We ran PBE on strontium hafnium niobium oxide (Sr₂HfNbO₆) (P4/mmm, no. 123) and found that its bulk elastic modulus is 165 GPa. We ran PBEsol on ordered Sc₀.₅In₀.₅N (P3m1, no. 156) and found that its bulk elastic modulus is 139 GPa. We ran LDA on 3R-WS2 (R3m) and found that its bulk elastic modulus is 70 GPa. In experiments on WS2 (P63/mmc), the bulk modulus is 61 GPa. We ran GFN1-xTB (tight binding) on SnSi₂Ge₃ (P3m1, no. 156) and found that its bulk elastic modulus is 69 GPa. When zirconium gallium aluminum carbide (Zr₄GaAlC₂) (P6̄m2, no. 187) is calculated with SevenNet-0 (machine-learned potential), the bulk elastic modulus is 120 GPa. We ran PET-OMat-S (machine-learned potential) on GaAlAsSb (P3m1) (on the lattice of GaAlPSb) and found that its bulk elastic modulus is 70 GPa. We ran PBEsol on wurtzite InP (P63mc) and found that its bulk elastic modulus is 67 GPa. Experiment gives InP (F-43m) a bulk modulus of 71 GPa (from measured elastic constants). We ran SevenNet-0 (machine-learned potential) on magnesium zirconium oxide (Mg₃Zr₂O₇) (Cmc2₁, no. 36) and found that its bulk elastic modulus is 136 GPa. When calcite-type GaBO3 (R-3c) is calculated with r²SCAN+rVV10, the bulk elastic modulus is 220 GPa. We ran PET-MAD-S 1.6 (machine-learned potential) on CNb2 (P-3m1) and found that its bulk elastic modulus is 203 GPa. When zirconium molybdenum nitride (ZrMoN₂) (P4/mmm, no. 123) is calculated with PBEsol, the bulk elastic modulus is 306 GPa. We ran MACE-MPA-0 (machine-learned potential) on InAsO₄ (P3₁21, no. 152) and found that its bulk elastic modulus is 19 GPa.